DFT results

Task: estimate the r²SCAN result for Ge4SnSSe4 (R3m) (remark: doubtful: it relaxed to a cell whose proportions differ from the given one's by over 8%).
Answer: ΔH_f -0.22 eV atom⁻¹

Task: estimate the r2SCAN+SOC result for AgCu (P4/nmm) (remark: doubtful: it includes the strain energy of another functional's geometry).
Answer: ΔH_f 0.07 eV atom⁻¹

Q: What does LDA give for tetragonal double perovskite Sr2GaSbO6 (remark: doubtful: it includes the strain energy of another functional's geometry)?
A: The ΔH_f is -2.65 eV atom⁻¹.

Q: What does AM05 give for Al4Se3S2 (C2/m) (remark: doubtful: it includes the strain energy of another functional's geometry)?
A: The ΔH_f is -0.69 eV atom⁻¹.

Q: What does RPA@r2SCAN give for TiAlC (P4/nmm)?
A: The ΔH_f is -0.49 eV atom⁻¹.

Task: estimate the r2SCAN+rVV10 result for Mg2Hg2S3Se (R3m).
Answer: ΔH_f -0.93 eV atom⁻¹

Task: estimate the r²SCAN result for CuInTe2 (copper indium telluride) (I-42d) (remark: doubtful: it includes the strain energy of another functional's geometry).
Answer: ΔH_f -0.37 eV atom⁻¹
In experiments on CuInTe2 (I-42d), the formation enthalpy is -107.1 kJ/mol.

Q: What does r²SCAN give for Ba4LiAg3P4 (barium lithium silver phosphide) (Imm2)?
A: The ΔH_f is -0.94 eV atom⁻¹.

Q: What does r2SCAN+rVV10 give for NbNi6Ga intermetallic (P-6m2) (remark: doubtful: it includes the strain energy of another functional's geometry)?
A: The ΔH_f is -0.24 eV atom⁻¹.

Q: What does r²SCAN give for TiNb2MoN4 (titanium niobium molybdenum nitride) (P3m1)?
A: The ΔH_f is -1.13 eV atom⁻¹.

Task: estimate the r²SCAN result for MgCd3S2Se2 (R3m).
Answer: ΔH_f -0.97 eV atom⁻¹

Q: What does BEEF-vdW give for Sc2InAlN4 (scandium indium aluminum nitride) (C2/m)?
A: The ΔH_f is -1.05 eV atom⁻¹.

Task: estimate the rev-vdW-DF2 result for Ca2AuPd (P4/mmm).
Answer: ΔH_f -0.73 eV atom⁻¹

Q: What does r²SCAN give for PdSbSe (Pmn2_1)?
A: The ΔH_f is -0.43 eV atom⁻¹.

Task: estimate the MS-PBEl result for CaAg2Sn3 intermetallic (P6/mmm).
Answer: ΔH_f -0.20 eV atom⁻¹

Q: What does GGA-PBEsol give for LaPtGe2Sn (I4mm)?
A: The ΔH_f is -0.73 eV atom⁻¹.

Task: estimate the PET-MAD-S 1.6 (machine-learned potential) result for In6AsPS4 (C2/m).
Answer: ΔH_f -0.46 eV atom⁻¹

Task: estimate the mBEEF result for SrPbNb2O8 (strontium lead niobium oxide) (C2/m).
Answer: ΔH_f -2.55 eV atom⁻¹

Task: estimate the TPSS result for TiS (P63/mmc).
Answer: ΔH_f -1.50 eV atom⁻¹
Experimentally, it has a formation enthalpy of -271.96 kJ/mol (NiAs type, 298 K).

Task: estimate the GGA-PBEsol result for Na2Li4AsSb (Pmm2).
Answer: ΔH_f -0.55 eV atom⁻¹

Q: What does r²SCAN give for NaMgBN2 (I-4m2)?
A: The ΔH_f is -0.82 eV atom⁻¹.

Task: estimate the r²SCAN result for Ga2SiS (I-42d).
Answer: ΔH_f -0.35 eV atom⁻¹

Task: estimate the GGA-PBEsol result for La2Tl2SSe3 (P3m1).
Answer: ΔH_f -1.42 eV atom⁻¹

Task: estimate the PET-OMat-S+D3(BJ) (machine-learned potential) result for Cu2MgTiS2Se2 (Fmm2).
Answer: ΔH_f -0.80 eV atom⁻¹

Q: What does SevenNet-l3i5 (machine-learned potential) give for LiSr2NS (P4/mmm)?
A: The ΔH_f is -1.10 eV atom⁻¹.

Q: What does AM05 give for BaV2O6 (C2/m) (remark: doubtful: it relaxed to a cell whose proportions differ from the given one's by over 8%)?
A: The ΔH_f is -2.71 eV atom⁻¹.
Experiment gives BaV2O6 (C222) a formation enthalpy of -2280 kJ/mol (298 K, thermochemical tables).

Q: What does GGA-PBEsol give for LaPtGeN (P4/nmm)?
A: The ΔH_f is -0.99 eV atom⁻¹.

Q: What does HSE06 give for AlIn5P6 (aluminum indium phosphide) (P-31m)?
A: The ΔH_f is 0.00 eV atom⁻¹.

Q: What does MS-PBEl give for Mo3S4Se2 (P3m1) (remark: doubtful: it includes the strain energy of another functional's geometry)?
A: The ΔH_f is -0.44 eV atom⁻¹.

Task: estimate the SevenNet-0 (machine-learned potential) result for Li6AgAuO2 (lithium silver gold oxide) (P-6m2).
Answer: ΔH_f -0.92 eV atom⁻¹

Q: What does r²SCAN give for CrAlGa3 (R-3m)?
A: The ΔH_f is -0.08 eV atom⁻¹.

Q: What does vdW-DF2 give for D022 MoNi3 (I4/mmm)?
A: The ΔH_f is -0.06 eV atom⁻¹.